Calculated properties

[LC-ωPBE] YScGa2N4 in P4mm: calculated band gap = 6.34 eV
[HISS+SOC] BaHOI in P6₃mc, no. 186: calculated band gap = 4.99 eV
[DFT-r2SCAN] InGa₃N₄ in R3m, no. 160, +2.25% [11̄00]/[112̄0] shear strain: calculated smallest direct gap = 0.876 eV [experimental value: InGa3N4 (alloy, P63mc): band gap 2.55 eV (film, 105 nm, 295 K, optical transmission)]
[DFT-r2SCAN] CoNi8 in I4/mmm: formation energy = -0.01 eV/atom
[HSEsol] Pt₇Ni₂ in P3̄1m, no. 162, P = 5 GPa (remark: doubtful): spin polarisation near the Fermi level = -4.58 %
[DFT-PBEsol] In4S2Te3Se in P1: calculated smallest direct gap = 0.853 eV
[DFT-PBEsol] CaRh₂GaSi in I4mm, no. 107, P = 10 GPa: density of states within about 0.2 eV of the Fermi level = 0.402 states/eV per atom
[PBEsol+D3(BJ)] SrMg₂Sb₂ in I4/mmm, no. 139: highest zone-centre vibration of the computed cell = 320.9 cm⁻¹